Computed values

1. wurtzite AlN (P63mc): GGA-PBEsol min. optical phonon freq. at Γ (imag. as negative) 234.4 cm⁻¹, mean electronic dielectric constant ε∞ 4.581, long-wavelength index of refraction (isotropic average) 2.140, signed birefringence (nε − nω) 0.053; vs experiment: electronic permittivity = 4.6, refractive index = 2.11 (at 1550 nm, 300 K)
2. MoSSe₃W (P3m1, No. 156), +3% uniaxial deformation along [0001]: GLLB-SC average electron effective mass 0.75 mₑ
3. As₃Ga₂PSb₂ (R3m, No. 160): GGA-PBEsol mean atomic volume 26.3 Å3/atom
4. AlBa₂NbO₆ (P4/mmm, No. 123): r²SCAN (remark: without LO-TO splitting) maximum zone-center phonon frequency (no LO-TO splitting) 684 cm⁻¹
5. Br₂MoN₂Nb (P-6m2, No. 187): PBE+D3(BJ) formation enthalpy -0.17 eV atom⁻¹
6. CrN₄NbW₂ (P3m1, No. 156), (0001) in-plane biaxial strain of +2%: CHGNet 0.3.0 (machine-learned potential) mean atomic volume 10.3 Å3/atom
7. MoS₄Zr (P2/m, No. 10): HSE largest single-site spin moment (m_max) 1.341 μB
8. SnTe₃Tl₂ (C2/m, No. 12), (001) in-plane biaxial strain of +1.2%: LDA E(ε) − E(0) 1.435 meV per atom, ⟨σ∥⟩ (tension positive) 0.593 GPa
9. Li₂Se₂V (P-4m2, No. 115), ordered P-4m2 structure with 67% unlike-atom pairs: GGA-PBEsol electronic density of states near the Fermi level (within about 0.4 eV) 0.441 states/eV per atom, spin polarization near EF 88.22 %, largest single-site spin moment (m_max) 2.483 μB
10. C₂GeTi (P6₃mc, No. 186): GGA-PBEsol calculated VBM–CBM gap 1.32 eV
11. InLi₃ (Fm-3m, No. 225): PBE+D3(BJ) min. optical phonon freq. at Γ (imag. as negative) 221.5 cm⁻¹
12. Li2MnCoAs2 (P-4m2), -2.4% biaxial strain in the (001) plane: GGA-PBE (remark: doubtful) shortest Co–X distance (X in the first shell) 2.407 Å, strain perpendicular to the (001) plane 1.827 %
13. O₅SnW (Cc, No. 9), -2% uniaxial deformation along [010]: TPSS calculated minimum vertical band gap 1.623 eV
14. GeSi (P3m1, No. 156), (11-20) in-plane biaxial strain of +3%: GGA-PBEsol strain perpendicular to the (11-20) plane -1.257 %
15. LaTh (Pm-3m, No. 221): r²SCAN electronic density of states near the Fermi level (within about 0.2 eV) 2.127 states/eV per atom, ⟨vF⟩ 3.601 10⁵ m/s
16. MoO₆Te (Pmn2₁, No. 31), ε_biax = -1.5% in the (010) plane, all other strains zero: rev-vdW-DF2 average nearest-neighbor distance 1.838 Å, shortest O–X distance (X in the first shell) 1.684 Å, maximum first-shell O–neighbour separation r_max 1.985 Å
17. Au₄Gd₃Zn₇ (Immm, No. 71): PBE+U mean atomic volume 19.3 Å3/atom
18. Ag₂La (Imma, No. 74): r²SCAN electronic density of states near the Fermi level (within about 0.2 eV) 0.789 states/eV per atom
19. zinc-blende cadmium(II) oxide, (001) in-plane biaxial strain of -0.75%: LAK calculated minimum vertical band gap 0.174 eV; vs experiment: unstrained CdO (rocksalt, Fm-3m): smallest direct gap = 2.3 eV (optical band gap)
20. rock-salt PbTe (Fm-3m), -1.5% biaxial strain in the (110) plane, other dimensions held: GGA-PBE (remark: doubtful) mean electronic dielectric constant ε∞ 28.31, long-wavelength index of refraction (isotropic average) 5.321; vs experiment: unstrained PbTe (Fm-3m): electronic permittivity = 33 (approximate value), refractive index = 5.64
21. InAlO3 (Pm-3m): GGA-PBEsol density ρ 6.332 g/cm3, average nearest-neighbor distance 1.992 Å, length of lattice vector a 3.678 Å, mean In-site bond distance (CN = 12) 2.601 Å
22. AsPtSr (P6₃/mmc, No. 194): GGA-PBE calculated VBM–CBM gap 0.00 eV; vs experiment: band gap = 0 eV (a metal, no gap)
23. O₆Pb₂SnZr (I4mm, No. 107), lattice fixed to that of Pb₂ZrTiO₆: GGA-PBEsol average electron effective mass 0.31 mₑ
24. Mo5B6 (Cmmm), -1.5% biaxial strain in the (001) plane: GGA-PBEsol length of lattice vector a 3.021 Å, lattice constant b 21.95 Å, length of lattice vector c 3.173 Å, density ρ 8.597 g/cm3, average nearest-neighbor distance 2.024 Å, shortest Mo–X distance (X in the first shell) 2.277 Å
25. C₅GeSi₅Sn (P3m1, No. 156), ε_biax = +2.4% in the (0001) plane, all other strains zero: rev-vdW-DF2 electronic density of states near the Fermi level (within about 0.4 eV) 0.160 states/eV per atom, E(ε) − E(0) 19.47 meV per atom, ⟨σ∥⟩ (tension positive) 9.548 GPa
26. AlAsInP (R3m, No. 160): PBEsol+D3 min. optical phonon freq. at Γ (imag. as negative) 57.49 cm⁻¹
27. Mg₄O₈SiSn (F-43m, No. 216): SevenNet-0+D3(BJ) (machine-learned potential) min. optical phonon freq. at Γ (imag. as negative) 156.5 cm⁻¹
28. Sn2GeSi (P3m1): LDA (remark: doubtful) elastic tensor component C44 31.71 GPa, Poisson's ratio (Voigt–Reuss–Hill average) 0.242, calculated Vickers hardness (empirical relation) 5.758 GPa, polycrystalline longitudinal sound velocity 4.597 km/s, shear sound speed (polycrystalline) 2.683 km/s, θD^el 297.2 K
29. Al4As3P (P-43m): MACE-MPA-0 (machine-learned potential) formation enthalpy -0.52 eV atom⁻¹
30. Ba₂O₆TiZr (Fm-3m, No. 225): LDA (remark: doubtful: it includes the strain energy of another functional's geometry) formation enthalpy -3.58 eV atom⁻¹
31. rock-salt yttrium monosulphide (Fm-3m, No. 225), under 4.5 GPa pressure: r²SCAN electronic density of states near the Fermi level (within about 0.2 eV) 0.400 states/eV per atom, ⟨vF⟩ 9.716 10⁵ m/s
32. Cd₃MgO₆Zn₂ (P31m, No. 157): r²SCAN min. optical phonon freq. at Γ (imag. as negative) 71.74 cm⁻¹